Simulation summary

DFT (r2SCAN) run on YCoGa₂ (Cmcm), wavelength: 633, thickness: 10 finished: CIELAB b* = 7, chroma in the L*a*b* color space = 7, total solar absorptance of a smooth, flat surface = 46 %, light transmittance τ_v of a layer of thickness 10 nm under daylight illumination = 22 %, hyperbolic bandwidth = 0.00 eV, ΔR between polarizations at 633 nm = 5 points
an optimally tuned hybrid run on MgAl₂SiN₄ (I4̄2m) finished: calculated band gap = 5.28 eV
the bands' velocities (r2SCAN, with PBEsol's spin-orbit correction) run on Th₅C (R3̄m) finished: plasma frequency (r2SCAN, with any SOC correction) = 4.30 eV
DFT (r2SCAN) run on ruthenium diboride (RuB₂) (Pmmn) finished: ρ = 7.55 g/cm³, formation energy with respect to competing phases = -13 meV atom⁻¹, DOS(E_F) = 0.18 per eV per atom; vs expt.: density = 7.567 g/cm³ (X-ray)
DD-RSH-CAM with spin-orbit coupling run on barium triselenide (BaSe₃) (P4̄2₁m) finished: calculated band gap = 2.12 eV; vs expt.: band gap = 1.6 eV (powder, optical absorption edge)
Boltzmann equation in r2SCAN, with Rh's mass set to 25 run on GdRhTe (F4̄3m), temperature: 300, mass of: Rh, mass: 25.0 finished: r²SCAN BTE mode-averaged phonon linewidth normalized by frequency at room temperature with mass substitution on one element = 1.68 %, coherence fraction κ_C/(κ_P + κ_C) at room temperature from r2SCAN BTE calculations with one element's mass modified = 0.75 %, Γ_4ph/Γ_total of heat-carrying phonons at room temperature (r2SCAN, BTE, mass of one element changed) = 6.6 %, κ-weighted median phonon MFP at room temperature with mass substitution on one element (Boltzmann transport, r2SCAN meta-GGA) = 42.0 nm
DFT (r2SCAN) run on MnPt₇ (Fm3̄m) finished: net spin moment = 0.00 Bohr magnetons per atom
DD-RSH-CAM with spin-orbit coupling run on arsenic pentasulfide (As₂S₅) (Fdd2) finished: calculated band gap = 3.86 eV; vs expt.: As2S5 (amorphous): optical gap = 2.2 eV (optical absorption edge)
r2SCAN+rVV10 run on KLiS (P4/nmm) finished: calculated band gap = 3.75 eV
DFT (r2SCAN) run on ScZrN (P6̄m2) finished: E_form = -1.38 eV atom⁻¹
DFT (r2SCAN) run on CoRu₃ (1 0 0) surface (Cmmm) finished: surface energy σ = 2.78 J/m2
DFT (r2SCAN) run on Sc₆Ni₂Si (P6̄2m) finished: hyperbolic bandwidth = 0.00 eV, chroma in the L*a*b* color space = 3, lightness index L* = 74, color coordinate a* = 3, CIELAB b* = -1, minimum plasma energy over polarizations = 1.69 eV
DFT (PBEsol) run on Zr₂InC MAX phase finished: intrinsic resistivity at 300 K = 14.4 micro-ohm cm
a fit to the RPA's screening (on r2SCAN's bands) run on Ba₃SrNb₂O₉ (P6₃/m) finished: inverse screening radius = 1.37 Å⁻¹
DFT (r2SCAN) run on Tb₂Rh₆Si (Fm3̄m) finished: cell volume per atom = 16.4 Å^3/atom
DFT (r2SCAN) run on Ho₅PS₄ (I4/m) finished: ρ = 7.83 g/cm³, formation energy with respect to competing phases = 0 meV atom⁻¹, DOS(E_F) = 0.40 per eV per atom